| crystal | symmetry | system | experimental value | theory | average volume per atom [Å3/atom] |
|---|---|---|---|---|---|
| rock-salt titanium nitride | - | - | volume = 9.49 Å³/atom (diffraction) | LAK | 9.8 |
| Y₂Si₃Ge₃ | C2/m, #12 | (2+2) SL | - | MACE-MPA-0 (machine-learned potential) | 20.1 |